First-principles data

[r2SCAN] TaN/AlGaAs2(110) contact: energy per unit interface area = 0.63 J m⁻²
[r2SCAN with HSE06 band edges] HoTaO4 (C2/c), W on Ta's site (remark: further charges may be stable): luminescence band width at 300 K for capture of a hole by the defect with charge 0 = 0.69 eV
[r2SCAN] Y3Au4Ge2Si2 (Immm, no. 71), Au-197 Moessbauer spectrometry: Au quadrupole splitting = -1.07 mm/s, Vzz(Au) = -9.74 ×10²¹ V/m², η of the EFG at Au = 0.48
[r2SCAN with HSE06 band edges] rhombohedral BTO, substitutional Ni on the Ba site (remark: this method failed its lab check on such levels): charge-state transition level (2+/+) referenced to the VBM = 0.85 eV
[r2SCAN + SOC] VPd6Sb (P4/mmm, no. 123): anisotropy constant K = 0.52 MJ/m³, MCA energy = 0.40 meV per magnetic atom
[r2SCAN] monoclinic 6H-perovskite Ba3CaIr2O9: magnitude of CQ(Ir) = 414 MHz, frequency of the uppermost Ir NQR line = 207 MHz
[r2SCAN+rVV10] LaYC (C2/m, no. 12): shortest Y–C distance = 2.47 Å, shortest La–C distance = 2.62 Å
[r2SCAN + SOC] Ti2CoPt2CuAl2 (P-4m2, no. 115): anisotropy constant K = 0.19 MJ/m³, MCA energy = 0.13 meV per magnetic atom
[r2SCAN] a-As8Te27Se65: total dielectric constant (electronic + ionic) = 13.137
[G₀W₀@HSE06] Cu2ZnGeSe4 (I-4), on the r2SCAN structure: calculated direct gap Eg^dir = 1.37 eV [measured: band gap 1.38 eV (powder, diffuse reflectance)]
[r2SCAN+rVV10] F-43m InP(110) on I-42d SiO2(100): work of separation = 0.63 J m⁻², interfacial dipole energy = -0.26 eV
[r2SCAN] Y5AuSe4 (I4/m, no. 87), Au-197 Moessbauer spectrometry: Au quadrupole splitting = -1.72 mm/s, Vzz(Au) = -16.2 ×10²¹ V/m², η of the EFG at Au = 0.00
[r2SCAN] Ca4AuInN2 (Amm2), 197Au Mössbauer spectrum: Au quadrupole splitting = -3.72 mm/s, Vzz(Au) = -34.7 ×10²¹ V/m², η of the EFG at Au = 0.26
[r2SCAN] LaPtGa2Al (Imm2): Vzz(Pt) = 4.39 ×10²¹ V/m², η of the EFG at Pt = 0.03
[r2SCAN] RuIr2Cu (P4/mmm, no. 123), Ir-193 Moessbauer spectrometry: Ir quadrupole splitting = 1.55 mm/s, Vzz(Ir) = 10.1 ×10²¹ V/m², η of the EFG at Ir = 0.00
[r2SCAN] Rb4CuSi2O7 (P-1, no. 2), at 300 K: κ_lat = 1.3 W/m-K, mode-heat-capacity-weighted average anharmonic linewidth as a percentage of frequency = 4.1
[r2SCAN + SOC] KPbMoF6 (P-31c, no. 163): anisotropy constant K = 0.79 MJ/m³, MCA energy = 0.80 meV per magnetic atom, anisotropy field = 9.2 T, magnetic hardness parameter √(K/(μ₀M_s²)) = 4.64, theoretical (BH)_max = 9 kJ/m³
[r2SCAN+rVV10] film of CuInTe2(001) (I-42d) on AlSb(100) (F-43m), fit 2: work of separation = 1.60 J m⁻²
[r2SCAN] YAgSnS4 (Imma, no. 74): hole polaron effective mass = 0.94 m_0
[r2SCAN+rVV10] film of Y3Al5O12(110) (Ia-3d) on AlSb(110) (F-43m): work of separation = 1.13 J m⁻², interfacial dipole energy = -1.32 eV
[r2SCAN + SOC] Fe3NiN (Cmcm, no. 63): anisotropy constant K = 0.21 MJ/m³, MCA energy = 0.018 meV per magnetic atom, anisotropy field = 0.27 T, magnetic hardness parameter √(K/(μ₀M_s²)) = 0.26, theoretical (BH)_max = 372 kJ/m³
[r2SCAN+rVV10] Al(110)/MoSSe monolayer (S side down) junction: sheet-induced vacuum level shift = 0.004 eV
[r2SCAN+rVV10] BaSrAu (C2/m, no. 12): ρλ product along the least favorable axis = 133 ×10⁻¹⁶ Ω m²
[r2SCAN] TaSe2 (P-6m2): Curie–Weiss temperature = 284 K